- CrNi3Pt4 in C2/m, no. 12: r²SCAN+rVV10 DOS near E_F (about ±0.4 eV) 0.964 states/eV per atom, spin polarization near the Fermi level -27.81 %, maximum local spin moment 2.864 μB
- Ag3Cu in P63/mmc, no. 194: SCAN DOS near E_F (about ±0.4 eV) 0.294 states/eV per atom
- HfIn2Pd in P4/mmm, no. 123, neutral Hf interstitial, 32-site supercell: DFT (r2SCAN) DOS near E_F (about ±0.4 eV) 0.430 states/eV per atom
- Y8NSe3S3 in R-3m, neutral S vacancy, 30-atom cell: hybrid DFT (HSE06) DOS near E_F (about ±0.4 eV) 0.334 states/eV per atom
- Al10CoCuW4 in Pmmm, no. 47, Ge atom occupying an Al lattice site (next to 6 Al, 1 Co, 1 Cu and 4 W), 10% Ge-doped: DFT (PBEsol) DOS near E_F (about ±0.4 eV) 0.423 states/eV per atom, spin polarization near the Fermi level -35.70 %, total magnetization of the cell 1.26 μB, maximum local spin moment 1.134 μB
- Au3Ba2Ge4Mg in P-4m2, no. 115, Bi atom occupying a Ge lattice site (site 1 of 3), 1 in every 16 substituted: r²SCAN+D3(BJ)-ATM+SOC DOS near E_F (about ±0.4 eV) 0.352 states/eV per atom
- AlFe4Si3 in P4/mmm, no. 123: r²SCAN+SOC DOS near E_F (about ±0.4 eV) 0.454 states/eV per atom
- Ba4Al in I4/m: optB88-vdW DOS near E_F (about ±0.4 eV) 0.939 states/eV per atom
- IrNi9Pt2 in P4/mmm, no. 123: DFT (PBEsol) DOS near E_F (about ±0.4 eV) 1.589 states/eV per atom, spin polarization near the Fermi level -34.93 %, maximum local spin moment 0.653 μB
- 1T-HfTe2, Sr atom occupying a Hf lattice site, 1 in every 9 substituted: DFT (r2SCAN) DOS near E_F (about ±0.4 eV) 0.273 states/eV per atom
- In6PtRh7Sc2 in Pm, no. 6: DFT (r2SCAN) (remark: doubtful: the cells may differ in a second way, such as a distortion that only some of them made, so their differences needn't come from the stated change) DOS near E_F (about ±0.4 eV) 0.330 states/eV per atom
- Nb3Zn in Pm-3n, no. 223: hybrid DFT (HSE06) DOS near E_F (about ±0.4 eV) 0.970 states/eV per atom
- Rh7Sn in Fm-3m, no. 225: WC DOS near E_F (about ±0.4 eV) 1.137 states/eV per atom
- HfMoN2 in P-6m2, no. 187, neutral Mo-on-N antisite (next to 2 Hf and 3 Mo), 32-site supercell: DFT (r2SCAN) DOS near E_F (about ±0.4 eV) 0.399 states/eV per atom
- Fe2GaNi in I4/mmm, no. 139: DFT (r2SCAN) DOS near E_F (about ±0.4 eV) 0.733 states/eV per atom, spin polarization near the Fermi level -55.10 %, maximum local spin moment 2.621 μB
- AlCoIr4Pt6 in Amm2, no. 38: r²SCAN+rVV10 (remark: not the ground state) DOS near E_F (about ±0.4 eV) 0.977 states/eV per atom, spin polarization near the Fermi level -5.36 %, maximum local spin moment 2.176 μB
- HfSeTe in C2/m, neutral Te vacancy, 36-atom cell: optB88-vdW DOS near E_F (about ±0.4 eV) 0.325 states/eV per atom
- Al2Cu4Y in I4/mmm, no. 139: optB88-vdW DOS near E_F (about ±0.4 eV) 0.365 states/eV per atom
- CIn2OY6 in Fm-3m, no. 225, neutral missing In atom, 30-site supercell: r²SCAN+rVV10 DOS near E_F (about ±0.4 eV) 0.618 states/eV per atom
- Al2N8Sn3Zn3 in Pm, no. 6, neutral missing Al atom (site 2 of 2), 32-site supercell: DFT (r2SCAN) DOS near E_F (about ±0.4 eV) 0.244 states/eV per atom
- ZrTi2N3 in P-3m1: optB86b-vdW DOS near E_F (about ±0.4 eV) 0.378 states/eV per atom
- Sn8Ge7Si in P3m1: hybrid DFT (HSE06) (remark: doubtful) DOS near E_F (about ±0.4 eV) 0.079 states/eV per atom
- WPt9In2 in P4/mmm: r²SCAN+SOC DOS near E_F (about ±0.4 eV) 0.481 states/eV per atom
- CuMgY in Pbcm, no. 57: DFT (PBEsol) DOS near E_F (about ±0.4 eV) 0.707 states/eV per atom
- MgO4V2 in Imma, no. 74: HSE03 DOS near E_F (about ±0.4 eV) 0.000 states/eV per atom, maximum local spin moment 1.688 μB; vs measured: MgO4V2 (tetragonally distorted spinel, I-4m2): ordered moment 0.47 μB (for V, neutron diffraction)
- AgAu4Nb in P4/mmm, no. 123: hybrid DFT (HSE06) DOS near E_F (about ±0.4 eV) 0.410 states/eV per atom
- Ti3Ta2Ge3 in P63/mcm, neutral C interstitial, 32-atom cell: DFT (PBEsol) DOS near E_F (about ±0.4 eV) 0.593 states/eV per atom
- CoLi9Mg2O3 in P-3m1, no. 164: vdW-DF2 DOS near E_F (about ±0.4 eV) 0.481 states/eV per atom, spin polarization near the Fermi level -49.09 %, maximum local spin moment 1.510 μB
- MnMoP2 in P63/mmc, no. 194: hybrid DFT (HSE06) DOS near E_F (about ±0.4 eV) 0.321 states/eV per atom, spin polarization near the Fermi level -41.03 %, maximum local spin moment 2.767 μB
- delta-Pd2Al3 in P-3m1, Ti substituting for Pd, 1 in 18: DFT (r2SCAN) DOS near E_F (about ±0.4 eV) 0.294 states/eV per atom
- rock salt NZr in Fm-3m, no. 225, Ru atom occupying a Zr lattice site, 6.25% Ru-doped: mBEEF DOS near E_F (about ±0.4 eV) 0.337 states/eV per atom
- Mg5PdZn2 in Fmmm, Ag substituting for Pd, 1 in 4: optB88-vdW (remark: doubtful) DOS near E_F (about ±0.4 eV) 0.302 states/eV per atom